Calculated properties

Formula, Symmetry, Theory, Result, measured
BaVOF5, Pbcm, hybrid DFT (HSE06), calculated lowest direct bandgap 5.01 eV; calculated band-gap energy (incl. SOC) 5.00 eV, -
Fr2KYbI6, Fm-3m, hybrid DFT (HSE06), calculated lowest direct bandgap 1.63 eV, -
AgZn2WO6, C2/m, hybrid DFT (HSE06), calculated lowest direct bandgap 2.01 eV; calculated band-gap energy (incl. SOC) 1.87 eV, -
CaNiP2O7, P-1, hybrid DFT (HSE06), calculated lowest direct bandgap 5.52 eV, -
Cs2Mn(SeO4)2·6H2O Tutton's salt, -, hybrid DFT (HSE06), calculated lowest direct bandgap 4.37 eV, -
SrMgHgF6, P-31c, hybrid DFT (HSE06), calculated lowest direct bandgap 5.16 eV; calculated band-gap energy (incl. SOC) 5.01 eV; calculated smallest same-k valence-to-conduction gap with SOC 5.01 eV, -
C5H4O3, P2_12_12_1, hybrid DFT (HSE06), calculated lowest direct bandgap 4.98 eV; calculated band-gap energy (incl. SOC) 4.98 eV, -
RaPuBr6, R-3, hybrid DFT (HSE06), calculated lowest direct bandgap 2.10 eV, -
CaPuGe2O7, C2, r2SCAN+U, calculated lowest direct bandgap 2.01 eV; calculated band-gap energy (incl. SOC) 1.88 eV, -
Rb2BeCl4, P2_1/m, hybrid DFT (HSE06), calculated lowest direct bandgap 6.87 eV; calculated band-gap energy (incl. SOC) 6.85 eV, -
Ba4YIr3O12, C2/m, hybrid DFT (HSE06), calculated lowest direct bandgap 1.26 eV, -
C26H24Br2CoN4O8, P-1, hybrid DFT (HSE06), calculated lowest direct bandgap 3.45 eV, -
Ba2LaNbO6, C2/m, hybrid DFT (HSE06), calculated lowest direct bandgap 4.67 eV; calculated band-gap energy (incl. SOC) 4.57 eV, -
Li2Fe3VO8, R-3m, hybrid DFT (HSE06), calculated lowest direct bandgap 2.30 eV, -
RbPbSnBr5, C2/c, r2SCAN+rVV10, calculated lowest direct bandgap 2.96 eV; calculated band-gap energy (incl. SOC) 2.21 eV, -
CaBi6V4O20, P-1, GW (G₀W₀@r2SCAN), calculated lowest direct bandgap 4.56 eV; quasi-particle pole strength at the valence band top 0.76; QP renormalization factor Z_CBM 0.74; calculated band-gap energy (incl. SOC) 4.31 eV; calculated smallest same-k valence-to-conduction gap with SOC 4.39 eV, -
Tl2RaO2, R-3m, r2SCAN+rVV10, calculated lowest direct bandgap 1.75 eV; calculated band-gap energy (incl. SOC) 1.49 eV, -
SrFe(TeO3)2, C2/c, hybrid DFT (HSE06), calculated lowest direct bandgap 2.75 eV; calculated band-gap energy (incl. SOC) 2.73 eV, -
In3SbTe6, P2_1/m, hybrid DFT (HSE06), calculated lowest direct bandgap 0.58 eV; calculated band-gap energy (incl. SOC) 0.35 eV; calculated smallest same-k valence-to-conduction gap with SOC 0.47 eV, -
monoclinic MnV2O6, -, GW (G₀W₀@r2SCAN), calculated lowest direct bandgap 2.05 eV; calculated band-gap energy (incl. SOC) 1.91 eV; abs(E_VBM↑ − E_VBM↓) 2.21 eV; energy separation between the spin-up and spin-down conduction band minima 0.12 eV; quasi-particle pole strength at the valence band top 0.68; QP renormalization factor Z_CBM 0.69, "smallest direct gap 1.44 eV (powder, diffuse reflectance), band gap 1.31 eV (powder, diffuse reflectance)"
Bi2TiO5, Cmc2_1, hybrid DFT (HSE06), calculated lowest direct bandgap 3.89 eV; calculated band-gap energy (incl. SOC) 3.61 eV; calculated smallest same-k valence-to-conduction gap with SOC 3.63 eV, -
Zn2SnS4, P-42m, hybrid DFT (HSE06), calculated lowest direct bandgap 2.28 eV; calculated band-gap energy (incl. SOC) 2.27 eV; calculated smallest same-k valence-to-conduction gap with SOC 2.27 eV, -
Cs2PtO2, I4/mmm, hybrid DFT (HSE06), calculated lowest direct bandgap 2.94 eV, -
C6H6CeNO8S, P-1, hybrid DFT (HSE06), calculated lowest direct bandgap 2.82 eV, -